{"compound": "NaVGe3O8", "space_group": "P-1", "method": "DFT (r2SCAN)", "net magnetic moment [μB per atom]": 0.00}
{"compound": "BaTi3O6", "space_group": "P4/mmm", "method": "DFT (PBE)", "net magnetic moment [μB per atom]": 0.18}
{"compound": "Nb3MoCo8", "space_group": "P-4m2", "system": "external pressure of 3 GPa", "method": "DFT-LDA", "net magnetic moment [μB per atom]": 0.00}
{"compound": "Ti3Ag", "space_group": "Pm-3m", "system": "+2% biaxial strain in the (001) plane", "method": "DFT (PBE)", "remark": "doubtful", "net magnetic moment [μB per atom]": 0.27}
{"compound": "InCoO3", "space_group": "P63/mmc", "method": "DFT (PBEsol)", "net magnetic moment [μB per atom]": 0.34}
{"compound": "Pb2TiTaO6", "space_group": "P4/mmm", "system": "under uniaxial strain of -1% in the [100] direction", "method": "DFT (PBE)", "remark": "doubtful", "net magnetic moment [μB per atom]": 0.07}
{"compound": "MnFeGe4", "space_group": "I422", "system": "biaxially strained by -2% in the (100) plane", "method": "DFT (PBEsol)", "net magnetic moment [μB per atom]": 0.38}
{"compound": "W2CoAg", "space_group": "Pmmm", "system": "on the lattice of Ru2CoAg", "method": "LAK", "net magnetic moment [μB per atom]": 0.36}
{"compound": "CoZn3O4", "space_group": "Pm", "method": "hybrid DFT (HSE06)", "net magnetic moment [μB per atom]": 0.00}
{"compound": "CoIr", "space_group": "P-3m1", "method": "DFT (PBEsol)", "net magnetic moment [μB per atom]": 0.81}
{"compound": "KLaRu2O6", "space_group": "P4/mmm", "method": "HSEsol", "remark": "doubtful", "net magnetic moment [μB per atom]": 0.40}
{"compound": "calcite-type nickelous carbonate", "system": "biaxially strained by -0.5% in the (0001) plane", "method": "DFT (r2SCAN)", "net magnetic moment [μB per atom]": 0.00}
{"compound": "TiPtTe4", "space_group": "P2/m", "method": "DFT (r2SCAN)", "net magnetic moment [μB per atom]": 0.04}
{"compound": "CrBr3", "space_group": "R-3", "method": "DFT-LDA", "net magnetic moment [μB per atom]": 0.75, "experiment": "saturation moment per atom 0.7725 μB (SQUID magnetometry)"}
{"compound": "CuInGaO4", "space_group": "R3m", "method": "DFT (r2SCAN)", "net magnetic moment [μB per atom]": 0.15}
{"compound": "MgCuO2", "space_group": "P-6m2", "method": "WC", "remark": "doubtful", "net magnetic moment [μB per atom]": 0.09}
{"compound": "Fe5Co3PtNi", "space_group": "Amm2", "system": "biaxially strained by +2% in the (001) plane", "method": "DFT (PBE)", "net magnetic moment [μB per atom]": 1.90}
{"compound": "PbSrRu2O6", "space_group": "Fm-3m", "method": "LAK", "net magnetic moment [μB per atom]": 0.41}
{"compound": "Sn2FeNbO6", "space_group": "P4/mmm", "method": "DFT (PBEsol)", "net magnetic moment [μB per atom]": 0.31}
{"compound": "Mn3Ni20As6", "space_group": "Fm-3m", "method": "DFT (PBE)", "net magnetic moment [μB per atom]": 0.49}
{"compound": "nickel thioindate thiospinel", "method": "DFT (r2SCAN)", "net magnetic moment [μB per atom]": 0.29}
{"compound": "La2CoAlO6", "space_group": "P4/mmm", "method": "DFT (PBE)", "net magnetic moment [μB per atom]": 0.12}
{"compound": "YMn4As12", "space_group": "Im-3", "method": "DFT (PBE)", "net magnetic moment [μB per atom]": 0.29}
{"compound": "C15 ZrMn2", "space_group": "Fd-3m", "system": "spins alternating (001) planes", "method": "DFT-LDA", "net magnetic moment [μB per atom]": 0.00}
{"compound": "TiCrN2", "space_group": "P-6m2", "system": "external pressure of 4 GPa", "method": "DFT (r2SCAN)", "net magnetic moment [μB per atom]": 0.52}
{"compound": "Co2Pd", "space_group": "I4/mcm", "method": "DFT-LDA", "net magnetic moment [μB per atom]": 1.30}
{"compound": "CoCu", "space_group": "P3m1", "system": "(0001) in-plane biaxial strain of +1.5%, no out-of-plane cell relaxation", "method": "DFT (r2SCAN)", "net magnetic moment [μB per atom]": 0.91}
{"compound": "Co3NiSiGe", "space_group": "Pm", "system": "biaxially strained by +3% in the (010) plane", "method": "DFT (PBE)", "net magnetic moment [μB per atom]": 0.29}
{"compound": "RhCo", "space_group": "R-3m", "system": "external pressure of 4.5 GPa", "method": "rSCAN", "net magnetic moment [μB per atom]": 1.36}
{"compound": "HfVO4", "space_group": "P4/mmm", "system": "external pressure of 9 GPa", "method": "DFT (PBE)", "net magnetic moment [μB per atom]": 0.17}
{"compound": "CsCl-type CoHf", "method": "DFT (PBE)", "remark": "not the ground state", "net magnetic moment [μB per atom]": 0.00}
{"compound": "SrRu2HfO6", "space_group": "Fm-3m", "method": "TPSS", "net magnetic moment [μB per atom]": 0.19}